{"compound": "δ-GaSe", "space_group": "P63mc", "method": "r2SCAN+D3(BJ)", "atomic volume [Å³ per atom]": 24.5, "experiment": "volume = 24.41 Å³/atom (diffraction)"}
{"compound": "fluorite-type GeO2", "method": "r2SCAN+D3(BJ)", "atomic volume [Å³ per atom]": 8.9, "experiment": "GeO2 (P42/mnm): volume = 9.26 Å³/atom (diffraction)"}
{"compound": "TaIr3Ga2", "space_group": "No. 123", "system": "pressure: 5 GPa", "method": "mBEEF", "atomic volume [Å³ per atom]": 13.8}
{"compound": "In2HfBr2I4", "space_group": "No. 12", "system": "+3% biaxial strain parallel to (100)", "method": "PBEsol", "atomic volume [Å³ per atom]": 36.7}
{"compound": "CdZnTe2", "space_group": "No. 33", "system": "-2.4% axial strain in the [001] direction", "method": "PET-OMat-S (machine-learned potential)", "atomic volume [Å³ per atom]": 32.4}
{"compound": "Ti2Sn", "space_group": "No. 194", "system": "+1.2% biaxial strain parallel to (10-10)", "method": "LDA", "atomic volume [Å³ per atom]": 17.4, "experiment": "unstrained Ti2Sn (P63/mmc): volume = 17.81 Å³/atom (diffraction)"}
{"compound": "Cd6S2Se3Te", "space_group": "No. 8", "system": "-1.6% biaxial strain parallel to (001)", "method": "MACE-MPA-0 (machine-learned potential)", "atomic volume [Å³ per atom]": 29.5}
{"compound": "Y2Mn2Ga2B", "space_group": "C2/m", "system": "-0.5% biaxial strain in the (100) plane", "method": "PET-OMAD-S (machine-learned potential)", "atomic volume [Å³ per atom]": 16.2}